Simulation summary

HSE06 predicts that Bi2O2Se (I4/mmm) has a unit cell dimension a of 3.875 Å, a unit cell dimension c of 12.24 Å, a density of 9.553 g/cc, a mean nearest-neighbor separation of 2.503 Å, a minimum distance from Se to its nearest neighbors of 3.283 Å and a distance from Se to its farthest first-shell neighbor of 3.875 Å. Measurements on it find a = 3.886, c = 12.207 Å (high-resolution X-ray diffraction).
r2SCAN predicts that Ir3AgCu4 (Cm) (-1% (001) biaxial strain) has a unit cell dimension a of 18.07 Å, a unit-cell parameter b of 2.660 Å, a unit cell dimension c of 4.567 Å, a density of 14.61 g/cc, a mean nearest-neighbor separation of 2.593 Å and a minimum distance from Cu to its nearest neighbors of 2.593 Å.
PBEsol gives Co2NiAl (Fm-3m) (uniaxial [111] strain of +1.6%) a unit cell dimension a of 5.604 Å, a density of 7.683 g/cc, a mean nearest-neighbor separation of 2.416 Å, a minimum distance from Co to its nearest neighbors of 2.416 Å, a distance from Co to its farthest first-shell neighbor of 2.457 Å and a mean ε_trans of -0.266 %.
r2SCAN predicts that Ba2AuN (R-3m) has a unit cell dimension a of 4.065 Å, a unit cell dimension c of 23.65 Å, a density of 7.150 g/cc, a mean nearest-neighbor separation of 2.933 Å and a shortest distance between gold and a neighbouring atom of 3.395 Å.
r2SCAN gives Sr4Zr3O10 (I4/mmm) a unit cell dimension a of 4.145 Å, a unit cell dimension c of 29.27 Å, a density of 5.177 g/cc and a mean nearest-neighbor separation of 2.211 Å.
r2SCAN gives PbTe2 (Pa-3) a unit cell dimension a of 7.743 Å, a density of 6.616 g/cc and a mean nearest-neighbor separation of 2.932 Å.
r2SCAN+D3(BJ) predicts that SnSSe (P6_3mc) (+2% (0001) biaxial strain) has a unit cell dimension a of 3.817 Å, a unit cell dimension c of 12.04 Å, a density of 5.024 g/cc, a mean nearest-neighbor separation of 2.649 Å, a minimum distance from S to its nearest neighbors of 2.623 Å and a distance from S to its farthest first-shell neighbor of 2.623 Å.
r2SCAN predicts that Ta3Ir4Al (P4/mmm) has a unit cell dimension a of 2.885 Å, a unit cell dimension c of 14.68 Å, a density of 18.19 g/cc and a mean nearest-neighbor separation of 2.714 Å.
PBEsol gives Y4FeRuCo2 (Pm) a unit cell dimension a of 5.430 Å, a unit-cell parameter b of 3.887 Å, a unit cell dimension c of 7.976 Å, a density of 6.490 g/cc, a mean nearest-neighbor separation of 2.545 Å and an angle β between the conventional lattice vectors a and c of 106.6 degrees.
r2SCAN gives orthorhombic BaSiO3 (+2.4% (001) biaxial strain) a unit cell dimension a of 4.697 Å, a unit-cell parameter b of 5.752 Å, a unit cell dimension c of 12.24 Å, a density of 4.288 g/cc, a mean nearest-neighbor separation of 1.818 Å and a minimum distance from Ba to its nearest neighbors of 2.606 Å. Measurements on BaSiO3 (P212121) find a = 4.585, b = 5.619, c = 12.45 Å (powder XRD, on the paper's own axes). Measurements on unstrained BaSiO3 (orthorhombic, P212121) find a density of 4.399 g/cm³ (298 K).
r2SCAN+D3(BJ) predicts that C12H14N4O6Zn (P-1) has a unit cell dimension a of 5.047 Å, a unit-cell parameter b of 6.318 Å, a unit cell dimension c of 12.14 Å, a density of 1.808 g/cc, a mean nearest-neighbor separation of 1.177 Å and a minimum distance from Zn to its nearest neighbors of 2.100 Å. In experiments on it, b = 6.469, c = 12.343 Å (single crystal, 273 K, single-crystal X-ray diffraction, on the paper's own axes).
HSE06+D3 gives C6Cl2N4S2 (P2_1/c) (under 4 GPa) a unit cell dimension a of 3.529 Å, a unit-cell parameter b of 7.244 Å, a unit cell dimension c of 14.94 Å, a density of 2.345 g/cc, a mean nearest-neighbor separation of 1.431 Å and a minimum distance from S to its nearest neighbors of 1.577 Å. Experimentally, C6Cl2N4S2 (P21/c) has a = 3.842, b = 7.434 Å (single crystal, 293 K, single-crystal X-ray diffraction, on the paper's own axes).
r2SCAN+D3(BJ) predicts that NbPtS2TeSe (P1) (P1 configuration, 80% heteroatomic pairs) has a unit cell dimension a of 6.939 Å, a unit-cell parameter b of 7.010 Å, a unit cell dimension c of 7.086 Å, a density of 7.087 g/cc and a mean nearest-neighbor separation of 2.456 Å.
r2SCAN gives Rb2KAg3Sb2 (R-3m) (+2% (10-10) biaxial strain) a unit cell dimension a of 6.290 Å, a unit cell dimension c of 23.37 Å, a density of 4.742 g/cc, a mean nearest-neighbor separation of 3.109 Å, a minimum distance from Rb to its nearest neighbors of 3.642 Å and a distance from Rb to its farthest first-shell neighbor of 4.121 Å.
r2SCAN predicts that InAl7As7P (Cm) (+3% (100) biaxial strain) has a unit cell dimension a of 13.21 Å, a unit-cell parameter b of 4.150 Å, a unit cell dimension c of 14.38 Å, a density of 3.680 g/cc, a mean nearest-neighbor separation of 2.465 Å and a minimum distance from P to its nearest neighbors of 2.435 Å.
r2SCAN predicts that Ag5Li3 (P4/mmm) (+0.5% (110) biaxial strain) has a unit cell dimension a of 2.895 Å, a unit cell dimension c of 16.81 Å, a density of 6.600 g/cc, a mean nearest-neighbor separation of 2.830 Å, a minimum distance from Ag to its nearest neighbors of 2.765 Å and a distance from Ag to its farthest first-shell neighbor of 2.923 Å.